Computed values

1. TiIrO3 in R3c, at 5 GPa: PET-OMat-S (machine-learned potential) volume 11 Å^3/atom
2. sodium lanthanum silicide NaLaSi₄ in Pmmm, no. 47: PBE volume 22 Å^3/atom
3. gallium selenide GaSe in P-6m2, no. 187: PBE+D3(BJ) volume 24 Å^3/atom [lab value: volume 24.14 Å³/atom (diffraction)]
4. intermetallic Mn₂NiCo in Pmm2, no. 25: MEAM (force field) volume 12 Å^3/atom
5. AgCuCl2 in R3m, at 3 GPa: GFN1-xTB (tight binding) volume 22 Å^3/atom
6. intermetallic Cu₄CoNiSn₂ in Amm2, no. 38, under uniaxial strain of +1.2% in the [001] direction: LDA volume 13 Å^3/atom
7. As₃B₄Sb in Cm, no. 8, under biaxial strain of -3% in the (001) plane: GFN1-xTB (tight binding) volume 13 Å^3/atom
8. ordered Sn₀.₁Si₀.₄Ge₀.₅ in I-4m2, no. 119: PET-OMAD-S (machine-learned potential) volume 23 Å^3/atom
9. C in R-3m, +0.8% biaxial strain in the (0001) plane: rev-vdW-DF2 volume 9 Å^3/atom [lab value: unstrained C (Fd-3m): volume 5.67 Å³/atom (diffraction)]
10. lithium niobium oxide Li₂Nb₄O₁₁ in C2/m, no. 12, external pressure of 12 GPa: PBE+D3(BJ) volume 11 Å^3/atom
11. Cu3CoSb2 in P4mm: PBE (remark: doubtful) volume 16 Å^3/atom
12. D8m Si₃W₅, under uniaxial strain of +2% in the [001] direction: PBEsol volume 14 Å^3/atom
13. lanthanum aluminum nickel oxide La₂AlNiO₆ in P4/mmm, no. 123, under biaxial strain of +1% in the (001) plane: PBEsol volume 11 Å^3/atom
14. nickel silicide NiSi in Pmmn, no. 59, under biaxial strain of -2.4% in the (100) plane: PET-MAD-S 1.6 (machine-learned potential) volume 11 Å^3/atom [lab value: unstrained NiSi (Pnma): volume 12.09 Å³/atom (diffraction)]
15. gallium aluminum oxide GaAlO₃ in R-3, no. 148: PBE volume 9 Å^3/atom
16. B₃NP₂ in P3m1, no. 156: PBE volume 10 Å^3/atom
17. ordered WS₀.₇₅Se₁.₂₅ in P3m1, no. 156, under biaxial strain of +2% in the (0001) plane: PET-MAD-S 1.6+D3(BJ) (machine-learned potential) volume 20 Å^3/atom
18. Ge₂NbSi₂Zr₃ in Pm, no. 6: LAK volume 18 Å^3/atom
19. TiHfS4 in Cmmm: PBEsol volume 21 Å^3/atom
20. rock-salt NZr: r²SCAN volume 12 Å^3/atom [lab value: volume 11.99 Å³/atom (diffraction)]
21. lutetium lanthanum iridium boride LuLaIr₆B₄ in P6/mmm, no. 191, under uniaxial strain of +1.5% in the [0001] direction: PBE volume 14 Å^3/atom
22. hafnium vanadium oxide HfVO₄ in Cmmm, no. 65: MACE-MPA-0 (machine-learned potential) volume 12 Å^3/atom
23. HfAgGa2 in P4/mmm, +3% biaxial strain in the (001) plane: PBE volume 18 Å^3/atom
24. intermetallic YCu₄Al₈ in I4/mmm, no. 139, under biaxial strain of +3% in the (001) plane: PBEsol volume 16 Å^3/atom